Computed values

crystal	symmetry	theory	remark	result	lab value
monoclinic Bi2 Ca1 Mn2	P2_1/m	r2SCAN	-	largest principal effective mass of holes 2.64 m₀; energy separation to the next band at the valence band maximum 0.76 eV; closest approach in energy of the next band to the lowest conduction band in the vicinity of the CBM 0.08 eV; minimum splitting between the top two valence bands near the VBM 0.03 eV	-
FeHfTe	F-43m	r2SCAN+rVV10	-	largest principal effective mass of holes 1.10 m₀; energy separation to the next band at the valence band maximum 0.00 eV; closest approach in energy of the next band to the lowest conduction band in the vicinity of the CBM 0.42 eV; minimum splitting between the top two valence bands near the VBM 0.00 eV; n-type Nv*K* 11.1	-
tolovkite (IrSbS)	P2_13	r2SCAN+rVV10	-	largest principal effective mass of holes 0.54 m₀; energy separation to the next band at the valence band maximum 0.43 eV; closest approach in energy of the next band to the lowest conduction band in the vicinity of the CBM 0.00 eV; minimum splitting between the top two valence bands near the VBM 0.10 eV; max(me*, mh*) over all directions 1.60 m₀	-
InTe	R-3m	r2SCAN	-	largest principal effective mass of holes 1.14 m₀; hole DOS mass 0.51 m₀; energy separation to the next band at the valence band maximum 1.04 eV; minimum splitting between the top two valence bands near the VBM 0.95 eV; mean effective mass m* of the heavier charge carrier 0.29 m₀	InTe (tetragonal, I4/mcm): hole mass = 0.26 m_e
monoclinic P2 S6 Zn2	C2/m	r2SCAN+rVV10	-	largest principal effective mass of holes 5.71 m₀; energy separation to the next band at the valence band maximum 0.74 eV; closest approach in energy of the next band to the lowest conduction band in the vicinity of the CBM 1.14 eV; minimum splitting between the top two valence bands near the VBM 0.40 eV; splitting between the spin-up and spin-down conduction band minima 0.00 eV; energy separation between the VBM and the opposite-spin valence band edge 0.00 eV	-
Hg2InSe3I	P21	r2SCAN+rVV10	-	largest principal effective mass of holes 1.34 m₀; energy separation to the next band at the valence band maximum 0.03 eV; closest approach in energy of the next band to the lowest conduction band in the vicinity of the CBM 1.65 eV; minimum splitting between the top two valence bands near the VBM 0.00 eV; splitting between the spin-up and spin-down conduction band minima 0.00 eV; energy separation between the VBM and the opposite-spin valence band edge 0.00 eV	-
CuInTe2	I-42d	r2SCAN	-	largest principal effective mass of holes 0.541 m₀; energy separation to the next band at the valence band maximum 0.00 eV; mean effective mass m* of the heavier charge carrier 0.52 m₀	hole mass = 0.78 m_e (single crystal, density-of-states mass from hole concentration against temperature)
3R-ZrCl2	-	a calculation of effective masses (r2SCAN on HSE06+D3's structure, without spin-orbit coupling)	or more	largest principal effective mass of holes 50 m₀	-
rhombohedral Li3 Sb3 Sn1 Te7	R3	r2SCAN+rVV10	-	largest principal effective mass of holes 0.29 m₀; energy separation to the next band at the valence band maximum 0.92 eV; closest approach in energy of the next band to the lowest conduction band in the vicinity of the CBM 0.13 eV; minimum splitting between the top two valence bands near the VBM 0.64 eV; n-type Nv*K* 29.3	-
alpha-NaFeO2-type SrHfN2	-	r2SCAN	-	largest principal effective mass of holes 1.10 m₀; energy separation to the next band at the valence band maximum 0.00 eV; minimum vertical separation between the two lowest conduction bands near the CBM 4.58 eV; minimum splitting between the top two valence bands near the VBM 0.00 eV	-
beta-TeO2	Pbca	r2SCAN	-	largest principal effective mass of holes 2.72 m₀; energy separation to the next band at the valence band maximum 0.26 eV; closest approach in energy of the next band to the lowest conduction band in the vicinity of the CBM 0.45 eV; minimum splitting between the top two valence bands near the VBM 0.00 eV; splitting between the spin-up and spin-down conduction band minima 0.00 eV; energy separation between the VBM and the opposite-spin valence band edge 0.00 eV	-
tetragonal Mn1 Na1 P1	P4/nmm	r2SCAN	-	largest principal effective mass of holes 19.2 m₀; energy separation to the next band at the valence band maximum 0.00 eV; closest approach in energy of the next band to the lowest conduction band in the vicinity of the CBM 0.00 eV; minimum splitting between the top two valence bands near the VBM 0.00 eV	-
hexagonal Cs1 Cu1 Te1	P6_3/mmc	r2SCAN+rVV10	-	largest principal effective mass of holes 7.28 m₀; energy separation to the next band at the valence band maximum 0.00 eV; closest approach in energy of the next band to the lowest conduction band in the vicinity of the CBM 0.47 eV; minimum splitting between the top two valence bands near the VBM 0.00 eV	-
MnVTe2	R-3m	r2SCAN+rVV10	-	largest principal effective mass of holes 1.19 m₀; energy separation to the next band at the valence band maximum 0.29 eV; closest approach in energy of the next band to the lowest conduction band in the vicinity of the CBM 0.80 eV; minimum splitting between the top two valence bands near the VBM 0.19 eV	-
hexagonal Cr1 N1	P6_3/mmc	r2SCAN	-	largest principal effective mass of holes 2.87 m₀; energy separation to the next band at the valence band maximum 0.04 eV; closest approach in energy of the next band to the lowest conduction band in the vicinity of the CBM 0.00 eV; minimum splitting between the top two valence bands near the VBM 0.00 eV	-
orthorhombic Cl3 In2 Tl1	Cmcm	r2SCAN	-	largest principal effective mass of holes 2.08 m₀; hole DOS mass 0.92 m₀; energy separation to the next band at the valence band maximum 0.95 eV; minimum splitting between the top two valence bands near the VBM 0.66 eV; mean valence-band hole mass parallel to the layers 0.34 m₀	-